| Compound | Symmetry | System | expt. | Theory | Result |
|---|---|---|---|---|---|
| Ba2TlNbO6 | I4/m | - | - | PBEsol | lattice parameter along the a axis 5.896 Å; lattice parameter c 8.465 Å; calculated density 7.539 g/cc; mean distance to the closest neighbouring atom 2.162 Å |
| GaAl2P3 | P3m1 | - | - | r²SCAN | lattice parameter along the a axis 3.865 Å; lattice parameter c 9.462 Å; calculated density 2.939 g/cc; mean distance to the closest neighbouring atom 2.365 Å; shortest center-to-vertex distance in the P coordination polyhedron 2.364 Å; maximum first-shell bond length around phosphorus 2.371 Å |
| Au2KCs3AsP | Pm | +1% (001) biaxial strain | - | r²SCAN | lattice parameter along the a axis 6.537 Å; lattice parameter b 6.697 Å; lattice parameter c 6.771 Å; calculated density 5.575 g/cc; mean distance to the closest neighbouring atom 3.016 Å; shortest center-to-vertex distance in the Au coordination polyhedron 2.388 Å |
| manganese aluminum (MnAl) | Pm-3m | +2% (111) biaxial strain | unstrained MnAl (CsCl type, Pm-3m): a = 2.98 Å; unstrained MnAl (τ (L1_0), P4/mmm): density = 5.2 g/cm³ | r²SCAN | lattice parameter along the a axis 3.073 Å; calculated density 4.689 g/cc; mean distance to the closest neighbouring atom 2.619 Å; shortest center-to-vertex distance in the Al coordination polyhedron 2.619 Å; maximum first-shell bond length around aluminum 2.675 Å; strain component in the direction normal to (111) -0.414 % |
| orthorhombic lead(II) oxide | - | - | a = 5.891, b = 5.489, c = 4.775 Å (diffraction, on the paper's own axes), density = 9.6 g/cm³ (β, orthorhombic (massicot)) | r2SCAN+rVV10 | lattice parameter along the a axis 5.930 Å; lattice parameter b 5.509 Å; lattice parameter c 4.706 Å; calculated density 9.643 g/cc; mean distance to the closest neighbouring atom 2.226 Å; shortest center-to-vertex distance in the O coordination polyhedron 2.226 Å |
| Mo3TiSi2C6 | P3m1 | uniaxially strained by -0.75% along [0001] | - | r²SCAN | lattice parameter along the a axis 3.166 Å; lattice parameter c 16.53 Å; calculated density 5.368 g/cc; mean distance to the closest neighbouring atom 1.949 Å; shortest center-to-vertex distance in the Ti coordination polyhedron 1.977 Å; maximum first-shell bond length around titanium 2.118 Å |
| potassium thiogallate (KGaS2) | I4/mcm | - | - | r²SCAN | lattice parameter along the a axis 7.722 Å; lattice parameter c 6.234 Å; calculated density 3.090 g/cc; mean distance to the closest neighbouring atom 2.510 Å; average bond length from K to its 10 closest atoms 3.269 Å |
| Al3Pt4La | R-3m | - | - | r²SCAN | lattice parameter along the a axis 4.270 Å; lattice parameter c 26.91 Å; calculated density 11.72 g/cc; mean distance to the closest neighbouring atom 2.616 Å; shortest center-to-vertex distance in the Al coordination polyhedron 2.504 Å; maximum first-shell bond length around aluminum 2.710 Å |
| beta-AuTi3 | Pm-3n | - | a = 5.094 Å (A15) | r²SCAN | lattice parameter along the a axis 5.084 Å; calculated density 8.608 g/cc; mean distance to the closest neighbouring atom 2.617 Å; average bond length from Au to its 12 closest atoms 2.842 Å |
| AlGaInAs3 | P3m1 | uniaxially strained by -3% along [0001] | - | r²SCAN | lattice parameter along the a axis 4.137 Å; lattice parameter c 9.805 Å; calculated density 4.984 g/cc; mean distance to the closest neighbouring atom 2.456 Å; shortest center-to-vertex distance in the In coordination polyhedron 2.568 Å; maximum first-shell bond length around indium 2.595 Å |
| BiMgK | P4/nmm | pressure: 8 GPa | BiMgK (P4/nmm) at ambient pressure: a = 4.881, c = 8.377 Å (295 K, powder X-ray diffraction) | r²SCAN | lattice parameter along the a axis 4.588 Å; lattice parameter c 7.742 Å; calculated density 5.552 g/cc; mean distance to the closest neighbouring atom 3.006 Å; shortest center-to-vertex distance in the K coordination polyhedron 3.303 Å; maximum first-shell bond length around potassium 3.570 Å |
| BSi2P | I-42d | at 8 GPa | - | HSE06 | lattice parameter along the a axis 4.866 Å; lattice parameter c 9.663 Å; calculated density 2.843 g/cc; mean distance to the closest neighbouring atom 2.041 Å; shortest center-to-vertex distance in the B coordination polyhedron 1.971 Å; maximum first-shell bond length around boron 1.971 Å |
| Cs2GeCl5I | I4mm | +1.5% (110) biaxial strain | - | r²SCAN | lattice parameter along the a axis 7.716 Å; lattice parameter c 10.26 Å; calculated density 3.496 g/cc; mean distance to the closest neighbouring atom 2.680 Å; shortest center-to-vertex distance in the Cl coordination polyhedron 2.294 Å; maximum first-shell bond length around chlorine 2.338 Å |
| 1T-vanadium diselenide | - | uniaxially strained by +1% along [0001] | unstrained VSe2 (1T, P-3m1): a = 3.35, c = 6.12 Å | r2SCAN+D3(BJ) | lattice parameter along the a axis 3.398 Å; lattice parameter c 6.141 Å; calculated density 5.650 g/cc; mean distance to the closest neighbouring atom 2.490 Å; shortest center-to-vertex distance in the V coordination polyhedron 2.490 Å; maximum first-shell bond length around vanadium 2.490 Å |
| In2ZnSSe3 | P1 | - | - | HSE06 | lattice parameter along the a axis 5.714 Å; lattice parameter b 5.715 Å; lattice parameter c 7.020 Å; calculated density 4.964 g/cc; mean distance to the closest neighbouring atom 2.453 Å; average bond length from In to its 4 closest atoms 2.571 Å |
| TiSi3C4 | P-4m2 | - | - | r²SCAN | lattice parameter along the a axis 3.131 Å; lattice parameter c 8.993 Å; calculated density 3.393 g/cc; mean distance to the closest neighbouring atom 1.908 Å; shortest center-to-vertex distance in the Ti coordination polyhedron 2.019 Å; maximum first-shell bond length around titanium 2.019 Å |